1. Pt2AuTe6 (No. 162): HISS+SOC cell volume per atom 25 Å3/atom
2. Zr3Pt2Si4 (No. 12), under biaxial strain of +0.75% in the (010) plane: GGA-PBEsol cell volume per atom 17 Å3/atom
3. Hf2GaN (P63/mmc): r²SCAN cell volume per atom 15 Å3/atom
4. C2Cl4N3P (Cmcm): HSE06+D3 cell volume per atom 21 Å3/atom
5. InHfZr2N4 (No. 10): HSE cell volume per atom 12 Å3/atom
6. Ca3Ni7SiGe (No. 166), ordered R-3m structure with 100% unlike-atom pairs: PET-OMat-S (machine-learned potential) cell volume per atom 15 Å3/atom
7. ordered Sc0.2In0.6Al0.2N (No. 160): HSE cell volume per atom 14 Å3/atom
8. CrTi2NbN4 (No. 8), FM configuration: GGA-PBEsol cell volume per atom 9 Å3/atom
9. GdSH (No. 187): r²SCAN cell volume per atom 16 Å3/atom
10. Ta3Ru4Ti (No. 139): GGA-PBEsol cell volume per atom 15 Å3/atom
11. WCu7 (No. 225): HSE12s cell volume per atom 13 Å3/atom
12. V10Ru (No. 12), under biaxial strain of +2% in the (001) plane: PET-OMat-S (machine-learned potential) cell volume per atom 14 Å3/atom
13. Pt6ZnSb (No. 123), under biaxial strain of +1.2% in the (001) plane: GGA-PBEsol cell volume per atom 16 Å3/atom
14. 9R-ZnS: r²SCAN cell volume per atom 20 Å3/atom [experimental value: ZnS (4-layer polytype, P63mc): volume 19.81 Å³/atom (diffraction)]
15. Ti4RuRh (No. 123): GGA-PBEsol cell volume per atom 15 Å3/atom
16. gadolinium aluminum garnet (Gd3Al5O12): GGA-PBEsol cell volume per atom 11 Å3/atom